[GFN1-xTB (tight binding)] ordered W₀.₇₅Mo₀.₂₅S₂ (space group No. 44), +1% uniaxial strain along [100]: calculated direct gap Eg,dir = 1.718 eV [measured: W0.75Mo0.25S2 (alloy, P63/mmc): optical gap 1.9 eV (1 layer, reflectance contrast at room temperature)]
[r2SCAN0] MgSe₃Zn₂ (space group No. 156): calculated direct gap Eg,dir = 3.511 eV
[r2SCAN] Hf4S7Se (space group R3m): calculated direct gap Eg,dir = 0.877 eV
[r2SCAN] La5LuO9 (space group Cm): calculated direct gap Eg,dir = 4.329 eV
[revPBE] orthorhombic KNbO₃, -2.25% biaxial strain in the (100) plane, other dimensions held: calculated direct gap Eg,dir = 2.495 eV
[TPSS] C₂O₆Sn (space group No. 21): calculated direct gap Eg,dir = 2.552 eV
[PBE+D3(BJ)] ScAgCl4 (space group P2/m): calculated direct gap Eg,dir = 1.766 eV
[HSE06@PBE] kyanite (Al₂O₅Si): calculated direct gap Eg,dir = 7.409 eV [measured: band gap 9.4 eV (kyanite, 300 K, normal-incidence specular reflectance)]
[r2SCAN] O₂Ti (space group No. 154), +0.8% biaxial strain in the (0001) plane: calculated direct gap Eg,dir = 3.974 eV [measured: unstrained O2Ti (anatase, I41/amd): smallest direct gap 3.5 eV]
[GLLB-SC] NaO₃P (space group No. 167), +1.5% biaxial strain in the (0001) plane: calculated direct gap Eg,dir = 7.305 eV
[HSE06@PBE] ordered Ba₂Hf₁.₅Zr₀.₅O₅S (space group No. 99), +1% biaxial strain in the (001) plane: calculated direct gap Eg,dir = 3.508 eV
[PBE] ordered Sc₀.₅Al₀.₅N (space group No. 123), +2% biaxial strain in the (110) plane: calculated direct gap Eg,dir = 0.722 eV
[HSE06@PBE] Br₂Hg, 2D slab: calculated direct gap Eg,dir = 3.280 eV
[PBE] wurtzite FLi (space group No. 186), +1% biaxial strain in the (11-20) plane: calculated direct gap Eg,dir = 7.740 eV [measured: unstrained FLi (Fm-3m): band gap 13.7 eV (single crystal, direct)]
[vdW-DF2] AsO₅V (space group No. 2): calculated direct gap Eg,dir = 1.314 eV
[HSE03] ordered Si₀.₁₂₅Ge₀.₈₇₅ (space group No. 156): calculated direct gap Eg,dir = 0.566 eV